Formula; Symmetry; Theory; Cell volume per atom [A^3/atom]; lab value
monoclinic AlGa3PAs2Sb; No. 8; GGA-PBE; 24.4; -
rhombohedral PbSiCS; No. 160; PBEsol+D3; 21.6; -
Cd8S4Se3Te; Pm; r2SCAN+D4; 27.5; -
monoclinic AlBP2; No. 12; PET-MAD-S 1.6 (machine-learned potential); 15.6; -
triclinic Si3GeAs4O2; No. 1; PBE+D3; 20.4; -
rocksalt HfN; -; GGA-PBE; 11.7; volume = 11.53 Å³/atom (diffraction)
monoclinic AlCu; No. 12; r²SCAN; 13.2; -
hexagonal InTe; No. 194; GGA-PBE; 31.1; InTe (Fm-3m): volume = 29.22 Å³/atom (diffraction)
rhombohedral NaLiNb2O6; No. 146; DFT-LDA; 10.9; -
monoclinic Pd2IrNiSi8; No. 10; r²SCAN; 15.0; -
orthorhombic MnFeCoNi; No. 25; PET-OMat-S (machine-learned potential); 10.7; -
triclinic MgLa6Pb; No. 1; GGA-PBE; 34.0; -